When Zr2TiSnS8 [C2/m, no. 12] ((100) in-plane biaxial strain of +2.4%) is calculated with LDA, the strain-induced change in total energy is 5.271 meV/atom and the mean in-plane stress (negative in compression) is 1.610 GPa.
When BiSbTe3 [R3m, no. 160] is calculated with r²SCAN+rVV10, the atomic volume is 34.0 Å^3/atom.
We ran r²SCAN+D3(BJ) on AlB5N5P [P3m1] and found that its atomic volume is 9.2 Å^3/atom.
When pyrite-type ruthenium disulfide is calculated with PBEsol, the atomic volume is 14.5 Å^3/atom. In the lab, it shows a volume of 14.72 Å³/atom (diffraction).
We ran MACE-MPA-0 (machine-learned potential) on ZrNbO4 [Pmc21] and found that its ΔH_f is -2.99 eV atom⁻¹.
We ran PBEsol+D3(BJ) on Al7P3Sb4 [Imm2, no. 44] and found that its electron effective mass m* is 0.28 m_e.
We ran Stillinger-Weber (force field) on an ultrathin sheet of ordered W0.5Mo0.5S1.5Se0.5 (in-plane uniaxial ε = -0.8%, ⊥ shortest lattice translation) and found that its strain-induced change in total energy is 0.631 meV/atom and its uniaxial stress as force per unit width (positive for tension) is -0.875 N/m.
We ran LDA on FeAl2F9 [P-3m1, no. 164] ((0001) in-plane biaxial strain of +2%) and found that its net spin moment is 0.42 μB/atom.
When MgScS2I [I-4m2] is calculated with PET-MAD-S 1.6 (machine-learned potential), the bulk modulus K is 52 GPa.
We ran PBE on MnPtAl4 [I4/mmm] and found that its atomic volume is 16.8 Å^3/atom.
We ran MACE-MPA-0 (machine-learned potential) on Pb2TeO5 [C2/c, no. 15] and found that its atomic volume is 15.7 Å^3/atom. Measurements on it find a volume of 14.66 Å³/atom (diffraction).
We ran LDA on TaZr4Ti3Si8 [Pm, no. 6] and found that its calculated band-gap energy is 0.00 eV.
We ran LDA on ReSSe [R3m, no. 160] and found that its mean density of states in a window of roughly ±0.2 eV centred on E_F is 0.668 states/eV per atom and its average electron speed at the Fermi level is 3.594 10⁵ m/s.
When HgIn [R-3m, no. 166] ((0001) in-plane biaxial strain of -2.4%) is calculated with PET-OMAD-S (machine-learned potential), the atomic volume is 24.1 Å^3/atom. In the lab, unstrained HgIn (R-3m) shows a volume of 24.25 Å³/atom (diffraction).
We ran PBEsol on defect chalcopyrite CdAl2S4 [I-4] (+1.2% biaxial strain in the (110) plane) and found that its atomic volume is 22.5 Å^3/atom. Measurements on unstrained CdAl2S4 (I-4) find a volume of 22.82 Å³/atom (diffraction).
When PrMn3As2 [P6/mmm] is calculated with PBE, the ΔH_f is -0.36 eV atom⁻¹.
When Ba3Sn2Te7 [I4/mmm] (at 0.5 GPa) is calculated with PBEsol, the lattice parameter along the a axis is 5.541 angstrom, the c-axis length is 27.89 angstrom, the density is 5.984 g/cc, the nearest-neighbor distance averaged over all atoms is 3.003 angstrom, the shortest Te–neighbor distance in the first coordination shell is 2.730 angstrom and the maximum distance from Te to its first-shell neighbors is 3.138 angstrom.
We ran PET-OMat-S (machine-learned potential) on RuNiAl4 [I4/mmm] and found that its atomic volume is 16.2 Å^3/atom.
We ran PBEsol on baddeleyite-type hafnium oxide (+1% biaxial (010) strain at constant perpendicular cell length) and found that its reciprocal of the direction-averaged inverse hole effective mass is 2.365 m_e, its strain-induced change in total energy is 2.597 meV/atom and its mean in-plane stress (negative in compression) is 4.138 GPa.
We ran PBE on W2MoO9 [Cmmm, no. 65] (-1.5% uniaxial strain parallel to [010]) and found that its strain-induced change in total energy is 3.911 meV/atom and its uniaxial stress (tension positive) is -5.162 GPa.
We ran PBEsol on a sheet of WVTe4 (on the lattice of WMoTe4) and found that its nearest-neighbor distance averaged over all atoms is 2.670 angstrom, its out-of-plane distance between the outermost atoms is 3.661 angstrom and its average V-site bond length (6 nearest neighbors) is 2.669 angstrom.
When Ruddlesden–Popper Ba3Zr2O7 is calculated with PBEsol, the density is 6.139 g/cc, the nearest-neighbor distance averaged over all atoms is 2.257 angstrom, the lattice parameter along the a axis is 4.189 angstrom, the c-axis length is 21.78 angstrom and the first-shell ⟨d⟩ at the O site is 2.097 angstrom.
When ordered CsInBr1.5Cl1.5 [Fmm2, no. 42] is calculated with SevenNet-0 (machine-learned potential), the softest optical mode frequency at q = 0 (negative if unstable) is -36.74 cm⁻¹.
When α-magnesium chloride is calculated with MACE-MPA-0+D3(BJ) (machine-learned potential), the atomic volume is 21.9 Å^3/atom. When MgCl2 (R-3m) is measured, the volume is 21.88 Å³/atom (diffraction).